Computed values

With r2SCANh, we obtain for L12 ErPt3 a cell volume per atom of 17 Å3/atom. Experimentally, ErPt3 (Pm-3m) has a volume of 16.63 Å³/atom (diffraction).